Simulation summary

BEEF-vdW gives SrBi2O6 in P-31m a ΔEf of -1.4 eV/atom.
HSE06+D3 gives montebrasite (LiAl(PO₄)(OH)) a high-frequency dielectric constant of 2.61.
In experiments on ZnO (P63mc), the longitudinal speed of sound is 5.96 km/s (Voigt-Reuss-Hill average of measured elastic constants), the transverse speed of sound is 2945 m/s (wurtzite) and the Debye temperature is 416 K (wurtzite, calorimetric, low-temperature limit). revPBE gives zinc(II) oxide a vL of 5.73 km/s, a transverse speed of sound of 2.79 km/s and a TD of 400 K.
Experimentally, Li(H2SeO3)(HSeO3) (Pc) has a volume of 10.77 Å³/atom (diffraction). DFT-LDA predicts that lithium trihydrogen selenite in #7 has an atomic volume of 10 Å³/atom.
Experimentally, Bi2Se3 (R-3m) has a Young's modulus of 58.6 GPa (thin film on sapphire, approximate value). vdW-DF2 predicts that rhombohedral bismuth(III) selenide in #166 has an aggregate shear modulus of 15.3 GPa, an isotropic Young's modulus of 38.3 GPa, an isotropic Poisson ratio ν of 0.255, a c11 of 66.7 GPa, a c12 of 19.0 GPa and a c13 of 14.6 GPa.
vdW-DF2 predicts that Ba₂GdInSe₅ in #36 (remark: in its own antiferromagnetic order) has a magnetic moment of 0.0 μB per atom.
As measured, ZnSb2O6 (P42/mnm) has a band gap of 3.35 eV (powder, UV-vis diffuse reflectance). r2SCAN0 gives ZnSb2O6 in P42/mnm (on the r2SCAN structure) a computed smallest direct band-gap energy Eg,dir of 3.95 eV.
In experiments on Pr2O3 (P-3m1), a = 3.85, c = 6 Å (powder X-ray diffraction). rVV10 predicts that A-type Pr2O3 in P-3m1 has a lattice parameter along the a axis of 3.917 angstrom and a c-axis length of 6.158 angstrom.
When Bi7O5F11 (C2) is measured, the volume is 14.85 Å³/atom (293 K, diffraction). revPBE predicts that Bi7O5F11 in C2 has an atomic volume of 16 Å³/atom.
revPBE predicts that orthorhombic LaGaO3 in Pnma has a high-frequency dielectric constant of 5.07.
Experiment gives AgBiP2S6 (P-1) a band gap of 1.7 eV (powder, 295 K, diffuse reflectance). PBE+D3 gives AgBiP₂S₆ in #2 a computed smallest direct band-gap energy Eg,dir of 1.31 eV.
B3LYP predicts that rock-salt EuSe in Fm-3m has a computed smallest direct band-gap energy Eg,dir of 1.77 eV.